First-principles data

[PET-MAD-S 1.6 (machine-learned potential)] HfSi₄C₅ (R3m, No. 160): lowest zone-center optical phonon frequency (negative if imaginary) = 57.94 cm-1
[GGA-PBE] MgInAlO₄ (R3m, No. 160), uniaxially strained by +2% along [11̄00]: mean ε_trans = -0.628 %
[SevenNet-0+D3(BJ) (machine-learned potential)] AlB5N6 (Amm2): average volume per atom = 9.5 Å3/atom
[GGA-PBEsol] MgZnO₂ (R3̄m, No. 166), uniaxially strained by +2% along [0001]: static k value = 17.4
[MACE-MPA-0 (machine-learned potential)] Ga7AlN2As6 (R3m): C44 = 30.29 GPa
[TASK] Ba2TiPbO6 (Fm-3m): effective mass of electrons = 0.36 m₀
[r2SCAN+rVV10] bcc vanadium, P = 20 GPa: density of states N(E) averaged over approximately E_F ± 0.2 eV = 1.494 states/eV per atom, mean carrier speed at the Fermi energy = 4.603 10⁵ m/s, direction-averaged ω_p = 9.080 eV, ⟨ρλ⟩ (orientational average) = 3.223 10⁻¹⁶ Ω m² [experiment: V (Im-3m) at ambient pressure: plasma energy 4.92 eV (from infrared Drude fit, optical)]
[PBE0@PBE] KPbCl3 (Pm-3m): calculated band-gap energy = 3.46 eV
[HSE06 hybrid DFT] InAlP2 (P-4m2): calculated direct band gap = 2.547 eV [experiment: Al0.5In0.5P (alloy, F-43m): smallest direct gap 2.69 eV (film, 5 K)]
[vdW-DF-cx] WMo (Cmmm, No. 65), +2% (100) biaxial strain: total DOS at the Fermi energy = 0.527 states/eV per atom, mean carrier speed at the Fermi energy = 7.807 10⁵ m/s
[optB88-vdW] Y₂Bi₂AsCl (P3m1, No. 156), at the lattice parameters of Y₂Bi₂PCl: density of states N(E) averaged over approximately E_F ± 0.4 eV = 0.677 states/eV per atom
[r2SCAN meta-GGA] Mg₂Zn₃Cd₃O₈ (Pm, No. 6): calculated band-gap energy = 0.98 eV
[HSE06 hybrid DFT] BiPbAsI₂ (P6̄m2, No. 187) (remark: doubtful: the step to a band edge, which was taken from another method's bands, may not hold here): calculated band-gap energy = 0.00 eV
[PBE+U] NaNiMo₂O₈ (P2/c, No. 13): lattice parameter a = 9.841 angstrom, b = 5.767 angstrom, lattice parameter c = 5.042 angstrom, lattice angle β of the conventional cell = 90.50 °
[PBEsol+D3] AgNO₃ (silver nitrate) (R3m, No. 160): effective mass of electrons = 0.80 m₀
[RPBE] HfVN₂ (P6̄m2, No. 187) (remark: doubtful): mean carrier speed at the Fermi energy = 3.371 10⁵ m/s
[BLYP] Mg₂Cd₄S₃Se₃ (P3m1, No. 156) (remark: doubtful: it includes the strain energy of another functional's geometry): E_f = -0.93 eV atom⁻¹
[DFT-LDA] CsSbF₆ (cesium hexafluoroantimonate) (R3̄, No. 148): lowest zone-center optical phonon frequency (negative if imaginary) = 84.26 cm-1, average ε_∞ = 2.283, long-wavelength refractive index n_∞ averaged over polarisation directions = 1.511, extraordinary minus ordinary refractive index = 0.012 [experiment: refractive index 1.406 (powder, at 589 nm, along c, grain immersion in white light)]
[PBE0] matlockite PbFCl: calculated direct band gap = 5.283 eV [experiment: optical gap 4.59 eV (single crystal, transmission edge)]
[CHGNet 0.3.0 (machine-learned potential)] Cs₂PtAuF₆ (Fm3̄m, No. 225): average volume per atom = 19.7 Å3/atom
[r2SCAN meta-GGA] tetragonal PbTiO3 (P4mm), +1.6% uniaxial strain along [110]: harmonic mean of the directional hole effective masses = 0.517 m₀, strain energy = 1.702 meV per atom, uniaxial stress (+ tensile, − compressive) = 2.195 GPa
[GGA-PBEsol] GeO₂ (germanium dioxide) (C2/c, No. 15), -0.5% (001) biaxial strain: strain energy = 0.368 meV per atom, average of the two in-plane principal stresses (tension taken as positive) = -0.353 GPa
[PET-OMAD-S (machine-learned potential)] α-magnesium bismuthide (P3̄m1, No. 164): lowest zone-center optical phonon frequency (negative if imaginary) = 54.91 cm-1
[GGA-PBEsol] GeP (germanium phosphide), two-dimensional crystal, biaxial strain ε_∥ = +1.2%: E_vac − E_CBM = 4.11 eV
[GGA-PBEsol] CSi₃ (P4̄m2, No. 115), [100]–[001] shear strain: +2.25% (remark: doubtful: it includes the strain energy of another functional's geometry): strain energy = 2.542 meV per atom
[rigid-ion Morse (force field)] MgGeO3 (C2/m): bulk modulus K = 124 GPa [experiment: MgGeO3 (ilmenite, R-3): bulk modulus 195 GPa]
[DFT-LDA] cubic diamond (carbon), +3% (001) biaxial strain: calculated direct band gap = 4.852 eV [experiment: unstrained C (diamond, Fd-3m): smallest direct gap 7.4 eV (300 K)]
[GGA-PBEsol] B2 MgY, starting from the CsCl-type structure: bulk modulus K = 43 GPa [experiment: bulk modulus 42 GPa (Voigt average from measured stiffnesses)]
[GGA-PBEsol] Fe₃Ge₂ (P6̄m2, No. 187): bulk modulus K = 166 GPa
[SevenNet-l3i5 (machine-learned potential)] Cd2Zn2S3Se (Cm): bulk modulus K = 57 GPa
[optB86b-vdW] Nb₂Mo₂S₃Se₅ (P3m1, No. 156) (remark: doubtful): density of states N(E) averaged over approximately E_F ± 0.4 eV = 0.374 states/eV per atom
[GGA-PBEsol] rhombohedral LaFeO3 (R-3c), at 2 GPa: calculated direct band gap = 0.399 eV